DFT results

orthorhombic Cr₇C₃ | DFT-LDA | V/N: 9 Å^3/atom [measured: volume = 9.63 Å³/atom (diffraction)]
L12 FeNi3 [Pm-3m] | r2SCAN0 | Fe spin moment: 3.63 μB | Ni spin moment: 1.03 μB [measured: ordered moment = 2.99 μB (Cu3Au type, for Fe, ordered state), ordered moment = 0.62 μB (for Ni, neutron diffraction)]